| compound | symmetry | theory | calculated bandgap energy [eV] | observed |
|---|---|---|---|---|
| WTiCoO6 | P-31c, trigonal | DFT-HSE06 | 3.60 | - |
| Sr4Ca3Sn3N2 | Cmmm | DFT-HSE06 | 0.00 | - |
| Li2SiTe3 | Cmc21, orthorhombic | DFT-HSE06 | 2.00 | - |
| InBi3Se6 | Cmc21, orthorhombic | DFT-HSE06 | 1.52 | Bi1.5In0.5Se3 (alloy, R-3m): band gap = 0.6 eV (film, optical) |
| InZn4Cu5 | P4/mmm, tetragonal | DFT-r2SCAN | 0.00 | - |
| MoNb2Na2S6 | R32, rhombohedral | DFT-HSE06 | 1.50 | - |
| MoCs2O2F4 | Cmc21, orthorhombic | DFT-HSE06 | 5.27 | - |
| InIrH6 | C2, monoclinic | r2SCAN+rVV10 | 2.85 | - |